Simulation summary

At the MACE-MPA-0 (machine-learned potential) level, ScYN2 [P3m1, no. 156] shows a V/N of 13.2 Å^3/atom.

According to SevenNet-l3i5 (machine-learned potential), monoclinic HfO2 [P21/c] (-1.5% uniaxial strain along [100]) has an E_strained − E_unstrained of 1.766 meV atom⁻¹ and a stress along the uniaxial loading direction (positive for tension) of -3.156 GPa.

According to DFT (LDA), AlGa3Sb4 [P-4m2, no. 115] (remark: without LO-TO splitting) has a maximum zone-center phonon frequency (no LO-TO splitting) of 338 1/cm.

At the DFT-PBEsol level, SnSi3CGe3 [Pm, no. 6] ((001) biaxial strain, ε = +3%) shows a V/N of 20.6 Å^3/atom.

According to DFT-PBEsol, Th3Ge2 [P4/mbm] has a V/N of 25.5 Å^3/atom. When it is measured, the volume is 26.51 Å³/atom (diffraction).

At the HSE06@PBE level, GeSi2O6 [C2, no. 5] (+3% uniaxial strain parallel to [100]) shows a calculated direct band gap of 6.585 eV.

At the MS2 level, lead hafnate [P4mm, no. 99] shows a calculated E_gap of 2.22 eV. Measurements on PbHfO3 (perovskite, Pbam) find a band gap of 3.4 eV (optical measurement).

At the PBE0@PBE level, Mo4STe7 [Pm, no. 6] ([100], [001] shear strain component = +1.2%) shows a calculated E_gap of 1.61 eV.

According to HSE06@PBE, SnZrPb2O6 [Fm-3m, no. 225] (P = 2.5 GPa) has a calculated direct band gap of 3.675 eV.

According to DFT-r2SCAN, Al2Ir [P4/mmm, no. 123] ((001) biaxial strain, ε = +3%) has a density of electronic states g(E) within roughly 0.2 eV on either side of the Fermi level of 0.279 states/eV per atom and a mean Fermi speed of 9.186 10⁵ m/s.

According to vdW-DF2, TiSn2Se6 [R-3] has a density of electronic states g(E) within roughly 0.2 eV on either side of the Fermi level of 0.659 states/eV per atom.

At the DFT-r2SCAN level, Pd4Se [P-421c, no. 114] (+0.5% uniaxial strain parallel to [001]) shows a density of electronic states g(E) within roughly 0.2 eV on either side of the Fermi level of 0.462 states/eV per atom, an E_strained − E_unstrained of 0.100 meV atom⁻¹ and a stress along the uniaxial loading direction (positive for tension) of 0.377 GPa.